DFT results

r2SCAN+D3(BJ)-ATM gives francium yttrium indium iodide (Fr$_2$YInI$_6$) in Fm$\bar{3}$m a volume of 49.8 Å³ per atom. PET-OMat-S (machine-learned potential) gives manganese chromium selenide (MnCr$_2$Se$_4$) in P$\bar{1}$ ((001) biaxial strain, ε$_∥$ = -3%, ε$_⊥$ = 0) (remark: doubtful) a highest zone-centre vibration of the computed cell of 269.8 cm⁻¹, an energy relative to the unstrained cell of 14.55 meV/atom and a mean in-plane stress, positive in tension of -3.821 GPa. HSE06+D3 predicts that BaO4Br2 in Ccce (remark: without LO-TO splitting) has a highest zone-center phonon of 782 cm⁻¹. DFT-HSE06 predicts that In2GaAlP3Sb in Cm (-1% biaxial strain in the (001) plane) has a lowest optical phonon at the zone centre (negative if imaginary) of 61.79 cm⁻¹. DFT-HSE06 gives cesium carbide (CsC$_2$) in I4/mmm a volume of 29.8 Å³ per atom. DFT-PBEsol predicts that CdIn$_2$SiAs$_4$ in I$\bar{4}$2m has an elastic constant C33 of 81.63 GPa, an elastic constant C44 of 39.27 GPa, a Poisson's ratio (Hill average) of 0.294, a longitudinal speed of sound in a polycrystal of 4.303 km/s, a transverse speed of sound in a polycrystal of 2.323 km/s and an elastic Debye temperature of 261.1 K. DFT-r2SCAN predicts that intermetallic Ta$_2$BeNb$_3$ in R$\bar{3}$m has a volume of 16.9 Å³ per atom. In experiments on unstrained CrSi2 (P6422), the highest zone-centre phonon is 456 cm⁻¹ (single crystal, 295 K, circularly polarised Raman). DFT-HSE06 predicts that C40 CrSi$_2$ in P6$_2$22 ((0001) biaxial strain, ε$_∥$ = -3%, ε$_⊥$ = 0) (remark: without LO-TO splitting) has a highest zone-center phonon of 551 cm⁻¹. PET-OMat-S (machine-learned potential) gives PbGeSi$_2$O$_8$ in Immm a bulk modulus of 201 GPa. HISS gives cadmium lead tin sulfide (Cd$_2$Pb$_2$SnS$_5$) in R3m (using the Mg$_2$Pb$_2$SnS$_5$ cell parameters) a theoretical smallest direct gap of 1.335 eV. DFT-HSE06 predicts that tin aluminum tantalum oxide (Sn$_2$AlTaO$_6$) in R$\bar{3}$ has a lowest optical phonon at the zone centre (negative if imaginary) of -132.4 cm⁻¹. DFT-PBEsol gives Ca$_2$HfZrSbP$_3$ in Pm (at 2 GPa) (remark: without LO-TO splitting) a highest zone-center phonon of 331 cm⁻¹. HISS predicts that hafnium titanium nitride (HfTi$_3$N$_4$) in Pm$\bar{3}$m has a theoretical band gap of 0.00 eV. DFT-PBEsol predicts that PbCd$_3$SSe$_3$ in Pmm2 has a hole mass (harmonic mean over directions) of 0.830 m_e. DFT-r2SCAN gives Mn3CoNi2 in Pmmm (remark: not the ground state) a magnetic moment of 2.24 μB per atom. vdW-DF-cx gives intermetallic V$_2$Mo$_3$ in R$\bar{3}$m a density of states within about 0.2 eV of the Fermi level of 0.613 states/eV per atom. optB86b-vdW gives MgY3N in Pm-3m a longitudinal speed of sound in a polycrystal of 5.655 km/s, a transverse speed of sound in a polycrystal of 3.339 km/s and an elastic Debye temperature of 388.8 K. In experiments on unstrained RuGe (B20 cubic, P213), the band gap is 0.15 eV (ceramic, electrical resistivity). DFT-HSE06 gives B20 RuGe in P2$_1$3 (ε$_{biax}$ = +1.5% in the (111) plane) a theoretical band gap of 0.60 eV. DFT-r2SCAN gives La2LuAlO6 in R-3 a mean electronic relative permittivity of 4.443, a long-wavelength refractive index (mean over directions) of 2.108 and a birefringence (extraordinary less ordinary index) of -0.086. DFT-PBEsol gives intermetallic YTiRuAg in P4mm (remark: doubtful) a Drude plasma energy (along c) of 3.661 eV. r2SCAN-L predicts that Mo$_4$AuC$_2$As in P$\bar{6}$m2 has a volume of 13.9 Å³ per atom. mBEEF gives intermetallic Mg$_6$InAl in P4/mmm a volume of 21.2 Å³ per atom. DFT-PBEsol gives chromium zinc silicide (Cr$_6$ZnSi) in P4/mmm (remark: doubtful) an elastic constant C13 of 113.9 GPa, an elastic constant C33 of 209.0 GPa, an elastic constant C44 of 106.0 GPa, a largest spin moment on one atom of 1.597 μB, a Poisson's ratio (Hill average) of 0.267 and a longitudinal speed of sound in a polycrystal of 5.873 km/s. DFT-PBEsol gives BaSrRhNiO$_6$ in F$\bar{4}$3m (remark: doubtful) a lowest optical phonon at the zone centre (negative if imaginary) of -101.1 cm⁻¹.